1. Cs2AgBiCl6 double perovskite: GW (G0W0 from HSE06) calculated band gap 3.85 eV [measured: band gap 2.77 eV (cubic double perovskite, powder, optical absorption)]
2. Pd3Ge (Pm-3m), on the lattice of Pd3Sn: r2SCAN meta-GGA lowest optical phonon at the zone centre (negative if imaginary) -62.44 cm⁻¹
3. La6MoO12 (R-3, #148), at a pressure of 2 GPa: r2SCAN meta-GGA volume 15.8 Å³ per atom
4. SrZn2Pd3 (P6/mmm, #191): r2SCAN+SOC volume 18.2 Å³ per atom
5. KAgGeCl6 (F-43m, #216): vdW-DF (remark: without LO-TO splitting) top optical phonon 292 cm⁻¹
6. BeAg2GeS4 (I-4, #82), under +2.25% shear between [110] and [001]: GGA-PBEsol energy relative to the unstrained cell 0.818 meV/atom, shear stress 0.610 GPa
7. Li2SnN2 (P-3m1, #164): r2SCAN meta-GGA mean lattice thermal conductivity at 300 K 12.06 W/(m K), lattice thermal conductivity across the c axis at 300 K 14.49 W/(m K), lattice thermal conductivity along the c axis at 300 K 7.213 W/(m K), mean lattice thermal conductivity at 300 K with a single isotope of each element 12.48 W/(m K)
8. Cu3N (Pm-3m), +2.4% biaxial strain in the (110) plane, other dimensions held: PBEsol+U energy relative to the unstrained cell 11.97 meV/atom, mean in-plane stress, positive in tension 5.446 GPa
9. ZrPtCuSn (F-43m, #216): HSE06 hybrid DFT volume 17.4 Å³ per atom
10. HfZr3Pt8 (Immm): rVV10 (remark: doubtful: it includes the strain energy of another functional's geometry) energy of formation -0.99 eV per atom
11. CaSrICl3 (R3m, #160): GGA-PBEsol lowest optical phonon at the zone centre (negative if imaginary) 57.61 cm⁻¹, mean electronic relative permittivity 3.321, long-wavelength refractive index (mean over directions) 1.822, birefringence (extraordinary less ordinary index) -0.015
12. Cd6Se3Te2S (P31m): GGA-PBEsol longitudinal speed of sound in a polycrystal 3.491 km/s, transverse speed of sound in a polycrystal 1.619 km/s, elastic Debye temperature 175.9 K